Cu₂InGaO₄ in P3̄m1 by GW (G₀W₀@PBEsol) → theoretical band gap 1.6 eV
Sr₂BiTaO₆ in R3̄, +3% biaxial strain in the (0001) plane by hybrid DFT (HSE06) → theoretical band gap 3.2 eV
CH in P-3m1, +4.5% shear strain between [11-20] and [1-100] by HSE06@PBE (remark: doubtful: differences from other cells or methods may come from unequal k-meshes, smearings or other settings) → theoretical band gap 4.6 eV
cubic Laves phase ThIr₂ by r²SCAN+rVV10 → density of states within about 0.2 eV of the Fermi level 0.902 states/eV per atom
RbCuTiN₂ in P4̄m2 by SCAN → electron effective mass 0.44 electron masses
W3Mo5 in Cmm2, +3.6% uniaxial strain along [100] by EAM (force field) → energy relative to the unstrained cell 22.35 meV/atom, uniaxial stress, positive in tension 12.12 GPa
GaAlNP in Pmm2 by PET-MAD-S 1.6 (machine-learned potential) → bulk modulus 124 GPa
RuNi in P3m1 by DFT (PBE) → volume 13 Å³ per atom
FeAl in Pm3̄m by SevenNet-0 (machine-learned potential) → volume 12 Å³ per atom; vs measured: volume = 12.32 Å³/atom (diffraction)
CsCl-type CsBr in Pm-3m by r²SCAN+D3(BJ) → theoretical smallest direct gap 5.285 eV; vs measured: band gap = 7.3 eV (CsCl type, mostly low-temperature values)
VSnSe₂S₂ in P3m1 by PBE+D3(BJ) → density of states within about 0.2 eV of the Fermi level 0.392 states/eV per atom, spin polarisation near the Fermi level 75.03 %, largest spin moment on one atom 1.168 μB
Na₂NiTiO₄ in P2/m, +1.5% biaxial strain in the (100) plane by CHGNet 0.3.0 (machine-learned potential) → energy relative to the unstrained cell 2.320 meV/atom, mean in-plane stress, positive in tension 2.249 GPa